Calculated properties

HfTiO4 (C2/m) by DFT (r2SCAN) (remark: doubtful) -> hole mass (harmonic mean over directions) 1.998 m_e
ordered GeS$_{0.5}$Se$_{0.5}$ (P2$_{1}$/m), uniaxial [010] strain of +1.5%, laterally clamped by GLLB-SC -> hole mass (harmonic mean over directions) 0.598 m_e
BaSrHfZrO$_{6}$ (P2/m), at a pressure of 2 GPa by RPBE (remark: doubtful) -> hole mass (harmonic mean over directions) 1.408 m_e
Sr2OCl2 (Cmmm) by LDA (VWN) (remark: doubtful) -> hole mass (harmonic mean over directions) 1.982 m_e
Pb$_{4}$SnSe$_{4}$Te (R3m) by rev-vdW-DF2 (remark: doubtful: the gap is so narrow that the bands may be inverted) -> hole mass (harmonic mean over directions) 0.102 m_e
β-germanium(IV) nitride by DFT (PBE) (remark: doubtful) -> hole mass (harmonic mean over directions) 6.295 m_e
β-Si3N4 (P63/m) by LAK -> hole mass (harmonic mean over directions) 1.056 m_e
CaPbZrTiO$_{6}$ (Pm), under biaxial strain of +1% in the (010) plane by DFT (PBE) (remark: doubtful) -> hole mass (harmonic mean over directions) 2.027 m_e
GaAlP2 (Cm) by r²SCAN+D3(BJ) -> hole mass (harmonic mean over directions) 0.375 m_e
ordered ZnS$_{0.8}$Se$_{0.2}$ (R3m) by PBE+D3 -> hole mass (harmonic mean over directions) 0.423 m_e
InAlO$_{3}$ (R-3c) by DFT (PBEsol) -> hole mass (harmonic mean over directions) 1.655 m_e, shear modulus (Hill average) 73.78 GPa, Young's modulus (Hill average) 196.6 GPa, elastic constant C11 324.8 GPa, elastic constant C12 231.3 GPa
Li$_{3}$PS$_{2}$Se$_{2}$ (Fmm2), uniaxially strained by -3% along [001] by rSCAN -> hole mass (harmonic mean over directions) 1.224 m_e
Sc$_{2}$InAl$_{2}$N$_{5}$ (R3m) by DFT (PBE) -> hole mass (harmonic mean over directions) 0.628 m_e
SnGeSi$_{2}$O$_{8}$ (Pm), under biaxial strain of +0.75% in the (001) plane by r²SCAN+D3(BJ)-ATM -> hole mass (harmonic mean over directions) 1.369 m_e, energy relative to the unstrained cell 1.359 meV/atom, mean in-plane stress, positive in tension 3.161 GPa
B$_{4}$N$_{3}$P (Amm2) by vdW-DF2 -> hole mass (harmonic mean over directions) 0.360 m_e
PbZrO$_{2}$Br$_{2}$ (P4mm) by GLLB-SC (remark: doubtful) -> hole mass (harmonic mean over directions) 1.048 m_e
orthorhombic tridymite (silicon dioxide) (C222$_{1}$), uniaxially strained by +1.5% along [010] by DFT (PBEsol) (remark: doubtful) -> hole mass (harmonic mean over directions) 2.598 m_e
Li3VO4 (Pmn21), at 3 GPa by DFT (PBE) (remark: doubtful) -> hole mass (harmonic mean over directions) 2.818 m_e
GeSiO4 (P-6m2), at 8 GPa by LAK (remark: doubtful) -> hole mass (harmonic mean over directions) 2.455 m_e
delafossite CuAlO2 (R-3m), -0.8% biaxial strain in the (0001) plane by DFT (r2SCAN) (remark: doubtful) -> hole mass (harmonic mean over directions) 2.208 m_e; vs expt.: unstrained CuAlO2 (delafossite 3R, R-3m): hole mass = 0.9 m_e (single crystal, in the basal plane, 300 K, ARPES)
Zn$_{2}$SnGeO$_{6}$ (R3) by DFT (PBEsol) (remark: doubtful) -> hole mass (harmonic mean over directions) 2.382 m_e
GaAlAsP (Pm) by optB88-vdW -> hole mass (harmonic mean over directions) 0.225 m_e
SnWO5 (Pm), -1.6% biaxial strain in the (001) plane by DFT (PBEsol) (remark: doubtful) -> hole mass (harmonic mean over directions) 2.114 m_e, energy relative to the unstrained cell 6.245 meV/atom
InGaAlN$_{3}$ (P3m1) by DFT (r2SCAN) (remark: doubtful) -> hole mass (harmonic mean over directions) 0.466 m_e